When InYAlN3 [P21] is calculated with r²SCAN, the calculated minimum vertical band gap is 2.683 eV.

When YAlO3 [R-3c] is calculated with PET-MAD-S 1.6 (machine-learned potential), the atomic volume is 10.1 A^3/atom. As measured, YAlO3 (P63/mmc) has a volume of 12.34 Å³/atom (diffraction).